First-principles data

* (010)-oriented PbGe2F6 surface (space group C2/m, no. 12), 6.9 Å thick film: LDA (remark: doubtful: the cells may differ in a second way, such as a distortion that only some of them made, so their differences needn't come from the stated change) electron affinity (EA) 2.8 eV
* Sn2AsTe (space group P-3m1, no. 164), neutral Sn vacancy (V_{Sn}) (next to 6 As), 36-site supercell: BEEF-vdW near-Fermi-level density of states (DOS, window half-width ≈ 0.4 eV) 0.456 states/eV per atom
* HfTi3Ga2Si4 (space group Cm): BEEF-vdW E_f -0.5 eV/atom
* SnZnCu2O4 (space group Pmm2, no. 25): HSE06+D3(BJ) near-Fermi-level density of states (DOS, window half-width ≈ 0.4 eV) 0.002 states/eV per atom, highest spin magnetic moment among all atomic sites 0.730 Bohr magnetons
* (100)-oriented InLaO surface (space group P4/nmm, no. 129), 6.1 Å thick film: HISS+SOC (remark: doubtful) workfunction 2.9 eV
* L12 Pd3V, Fe-on-vanadium substitution (Fe_{V}), 1 out of 8: r2SCAN (remark: doubtful) net spin magnetization integrated over the cell 14.53 Bohr magnetons
* V2O5 (space group C2/m, no. 12), 2D sheet, thickness 1 layer: LDA electron affinity (EA) 7.0 eV [experiment: V2O5 (Pmmn): electron affinity 6.46 eV]
* AlTa (space group I41/amd, no. 141), Ge-on-Al substitution (Ge_{Al}), 1 out of 18: r2SCAN+SOC near-Fermi-level density of states (DOS, window half-width ≈ 0.4 eV) 0.521 states/eV per atom
* NbMoAlC (space group P63mc), neutral Al vacancy, 32-atom cell, from the pure elements: r2SCAN+SOC (remark: doubtful: it includes the strain energy of another functional's geometry) formation energy 2.7 eV
* (100)-oriented FeHf4 surface (space group I4/m, no. 87), 3.8 Å thick film: PBEsol+DMFT maximum long-time d-shell magnetic moment in the paramagnetic phase 1.964 Bohr magnetons, highest instantaneous on-site magnetic moment of the d electrons 2.398 Bohr magnetons, ratio of the quasiparticle effective mass to the band mass 2.952
* BaMgAg (space group I4/mmm), neutral Ba vacancy, 30-atom cell, from the pure elements: HSE06 (remark: doubtful: it includes the strain energy of another functional's geometry) formation energy 1.5 eV
* PtAuCuIn (space group I-4m2): HSE06 calculated E_gap 0.0 eV
* MoSi2-type PdTi2: N12 near-Fermi-level density of states (DOS, window half-width ≈ 0.4 eV) 0.874 states/eV per atom
* Sn2InCu2Ag3 (space group Pm, no. 6), Au-on-Ag substitution (Au_{Ag}) (next to 2 Ag, 4 Cu, 2 In and 3 Sn), 1 out of 12: r2SCAN (remark: doubtful: the result may have an error that comes from the set-up or the analysis) mean dopant–neighbour distance over the 11 closest atoms 2.990 Å
* Co2RhIr (space group I-4m2, no. 119), neutral Ir vacancy (V_{Ir}), 36-atom simulation cell, with respect to the elemental phases: PBEsol formation energy 2.2 eV
* AlGa7P4As4 (space group P3m1, no. 156), Si-on-As substitution (Si_{As}) (site 4 of 4), 1 out of 12: PBEsol calculated largest gap near E_F 0.558 eV, calculated energy of the lowest unoccupied state relative to the highest occupied state 0.000 eV
* NiIrSi (space group F-43m, no. 216): r2SCAN near-Fermi-level density of states (DOS, window half-width ≈ 0.2 eV) 0.394 states/eV per atom, Fermi-surface average of v_F 7.407 10⁵ m/s
* GaTaO4 (space group C2/m), (100) surface, 6.0 Å film: r2SCAN electron affinity (EA) 2.8 eV
* HgCd3S4 (space group Pmn21, no. 31): HSEsol calculated E_gap 1.6 eV
* NiCo2Ru2Si10, film, in (110) orientation,, approximately 9 Å thick, indexed in the unit cell of the ordered structure: PBEsol workfunction 4.9 eV
* KGeCl3 (space group P-1, no. 2), neutral Cl vacancy (V_{Cl}) (2-fold site), 30-site supercell: HSE06 calculated largest gap near E_F 2.339 eV, calculated energy of the lowest unoccupied state relative to the highest occupied state 1.972 eV, net spin magnetization integrated over the cell 1 Bohr magnetons, highest spin magnetic moment among all atomic sites 0.311 Bohr magnetons
* (101)-oriented Co3Rh2 surface (space group I4/mmm, no. 139), 7.7 Å thick film: r2SCAN workfunction 4.5 eV
* SnPbO3 (space group R-3c, no. 167): PET-MAD-S 1.6 (machine-learned potential) average volume per atom 14 Å³ per atom [experiment: SnPbO3 (Fd-3m): volume 15.39 Å³/atom (diffraction)]
* Y3MgBa3Se8 (space group R-3m, no. 166): HSE06 near-Fermi-level density of states (DOS, window half-width ≈ 0.4 eV) 0.200 states/eV per atom
* (100)-oriented Pd13Si2 surface (space group P-1, no. 2), 9.7 Å thick film: r2SCAN ⟨d_NN⟩ 2.464 Å, film thickness (nucleus to nucleus) 9.338 Å, min. internuclear distance 2.292 Å
* La4Sr3O9 (space group R3, no. 146): PBEsol calculated E_gap 3.0 eV
* V4SnC2Se (space group P-6m2), P substituting for C, 1 in 8: PET-MAD-S 1.6 (machine-learned potential) substitution energy 0.3 eV
* (100)-oriented NbVO4 surface (space group P-421m, no. 113), 4.7 Å thick film: r2SCAN magnetic moment 0.3 Bohr magnetons per atom
* Ni2Pt2CoMn (space group P2/m, no. 10): r2SCAN+rVV10 (remark: doubtful: it includes the strain energy of another functional's geometry) E_f -0.2 eV/atom
* InLa3Mg2 (space group C2/m, no. 12), Ge-on-In substitution (Ge_{In}), 1 out of 4: r2SCAN substitution energy -0.4 eV
* (11-20)-oriented BiLaCa2O6 surface (space group R-3, no. 148), 6.0 Å thick film: SOGGA electron affinity (EA) 4.0 eV
* MoFeMn2O6 (space group R3, no. 146), P-on-O substitution (P_{O}) (site 1 of 2), 1 out of 24: PBEsol (remark: doubtful) lattice constant a 4.969 Å, cell length c 14.33 Å, mean dopant–neighbour distance over the 4 closest atoms 2.185 Å, relative change in volume per atom 2.560 %